Simulation summary

NaTlS3 [Cm] / PBEsol / atomic volume 24.7 Å³ per atom
zinc-blende beryllium sulfide / optPBE-vdW / atomic volume 14.7 Å³ per atom
In<sub>7</sub>As<sub>5</sub>Sb<sub>2</sub> [#119] / PET-OMat-S (machine-learned potential) / atomic volume 31.6 Å³ per atom
Cd<sub>2</sub>Hg<sub>3</sub>Zn<sub>3</sub>Te<sub>8</sub> [#156] / r2SCAN+rVV10 / atomic volume 32.2 Å³ per atom
CdHgSe2 [Cm] / PET-MAD-S 1.6 (machine-learned potential) / atomic volume 29.3 Å³ per atom
ordered Hf<sub>0.75</sub>Zr<sub>0.25</sub>O<sub>2</sub> [#115], -1.5% (100) biaxial strain / LDA / atomic volume 10.5 Å³ per atom
Li<sub>2</sub>ZnSiSe<sub>4</sub> [#82] / OFR2 / atomic volume 22.2 Å³ per atom
Co<sub>3</sub>NiSi<sub>4</sub> [#146] / r²SCAN / atomic volume 10.6 Å³ per atom
AuAs [#63] / r²SCAN / atomic volume 21.6 Å³ per atom
KInO2 [R-3m] / optB88-vdW / atomic volume 14.9 Å³ per atom
CdSiBi<sub>2</sub> [#122] / r²SCAN / atomic volume 33.6 Å³ per atom
Ba4Zn4SiGePb2 [Imm2] / r2SCAN+rVV10 / atomic volume 29.7 Å³ per atom
ordered Hf<sub>0.5</sub>Zr<sub>0.5</sub>S<sub>2</sub> [#164] / rev-vdW-DF2 / atomic volume 22.4 Å³ per atom
Na<sub>2</sub>CdPb [#216] / PBEsol / atomic volume 24.8 Å³ per atom; vs measured: volume 25.22 Å³/atom (diffraction)
HfTiZnGa [I-4m2] / PET-MAD-S 1.6 (machine-learned potential) / atomic volume 16.6 Å³ per atom
Si<sub>3</sub>C [#44], -1.5% (001) biaxial strain / HSE06 / atomic volume 14.5 Å³ per atom
A-type gadolinia, -2.4% (10-10) biaxial strain / HSE06 / atomic volume 14.0 Å³ per atom; vs measured: unstrained Gd2O3 (Ia-3): volume 15.70 Å³/atom (diffraction)
BaMgS<sub>2</sub>O<sub>8</sub> [#148] / PET-MAD-S 1.6+D3(BJ) (machine-learned potential) / atomic volume 12.4 Å³ per atom
CsSe [#187] / r²SCAN / atomic volume 44.5 Å³ per atom
Ni<sub>2</sub>SnO<sub>4</sub> [#227] / r2SCAN+rVV10 (remark: not the ground state) / atomic volume 11.0 Å³ per atom
Ir<sub>5</sub>Ni [#123], -1% (110) biaxial strain / HSE12 / atomic volume 13.2 Å³ per atom
Ca3NbSn2O9 [P-3m1] / HSE06 / atomic volume 12.9 Å³ per atom
Ti<sub>2</sub>MoZr<sub>6</sub>N<sub>3</sub> [#12], -1% uniaxial strain parallel to [010] / PET-MAD-S 1.6 (machine-learned potential) / atomic volume 16.8 Å³ per atom
Ca<sub>3</sub>Zn<sub>2</sub>P<sub>4</sub> [#12] / PBEsol / atomic volume 19.6 Å³ per atom